Calculated properties

Task: estimate the r2SCAN meta-GGA result for BaCeN2 (space group P63/mmc).
Answer: bulk modulus 114 GPa

Task: estimate the r2SCAN meta-GGA result for PbBi4Ta2O11Te (space group Ima2, no. 46).
Answer: bulk modulus 66 GPa

Task: estimate the r2SCAN+rVV10 result for In4Te2S (space group P21212, no. 18).
Answer: bulk modulus 32 GPa

Task: estimate the r2SCAN meta-GGA result for Hf2CoCuSn2 (space group P-4m2, no. 115).
Answer: bulk modulus 131 GPa

Task: estimate the r2SCAN meta-GGA result for SrRuO3 (space group Cmcm).
Answer: bulk modulus 168 GPa
In the lab, SrRuO3 (orthorhombic perovskite, Pnma) shows a bulk modulus of 192 GPa (powder, 300 K, high-pressure XRD equation of state).

Q: What does r2SCAN meta-GGA give for Ra3La(BO3)3 (space group R-3, no. 148)?
A: The bulk modulus is 65 GPa.

Task: estimate the r2SCAN+U result for K2FeAlO4 (space group I-4).
Answer: bulk modulus 67 GPa

Q: What does r2SCAN meta-GGA give for Be2SiO4 (space group I-4)?
A: The bulk modulus is 159 GPa.
In the lab, Be2SiO4 (phenakite, R-3) shows a bulk modulus of 208.6 GPa (298 K).

Task: estimate the r2SCAN+rVV10 result for Li2Ge2S5 (space group Imm2, no. 44).
Answer: bulk modulus 35 GPa

Task: estimate the r2SCAN meta-GGA result for LiAgF4 (space group C2/c, no. 15).
Answer: bulk modulus 41 GPa

Q: What does r2SCAN meta-GGA give for Cs4BaSr3As4O12 (space group P3, no. 143)?
A: The bulk modulus is 35 GPa.

Task: estimate the r2SCAN+rVV10 result for CsBa2I5 (space group P21/c, no. 14).
Answer: bulk modulus 17 GPa

Task: estimate the r2SCAN meta-GGA result for Mn5FeBi3Sb3 (space group R3, no. 146).
Answer: bulk modulus 58 GPa

Task: estimate the r2SCAN+rVV10 result for K2PdH6 (space group Fm-3m, no. 225).
Answer: bulk modulus 19 GPa

Task: estimate the r2SCAN meta-GGA result for Ba3LaO4 (space group C2/m, no. 12).
Answer: bulk modulus 84 GPa

Task: estimate the GGA-PBEsol result for Sc4MgHfOs4 (space group P4/m, no. 83).
Answer: bulk modulus 147 GPa

Q: What does GGA-PBEsol give for InWN2 (space group P-6m2)?
A: The bulk modulus is 199 GPa.

Task: estimate the r2SCAN+U result for CuNi3O4 (space group Cmmm, no. 65).
Answer: bulk modulus 195 GPa

Task: estimate the r2SCAN meta-GGA result for BaAu6In4 (space group P-6, no. 174).
Answer: bulk modulus 76 GPa

Q: What does r2SCAN meta-GGA give for Ca2Mg2Zn15 (space group R-3m, no. 166)?
A: The bulk modulus is 72 GPa.

Task: estimate the r2SCAN+rVV10 result for RbBa2AlTe4 (space group Pnma, no. 62).
Answer: bulk modulus 26 GPa

Q: What does r2SCAN+U give for WReO4 (space group P21212, no. 18)?
A: The bulk modulus is 269 GPa.

Task: estimate the r2SCAN+rVV10 result for 3C-silicon carbide (space group F-43m, no. 216).
Answer: bulk modulus 229 GPa
When it is measured, the bulk modulus is 224 GPa (β (cubic)).

Q: What does r2SCAN+rVV10 give for HgAl2SiAs4 (space group P-42m, no. 111)?
A: The bulk modulus is 74 GPa.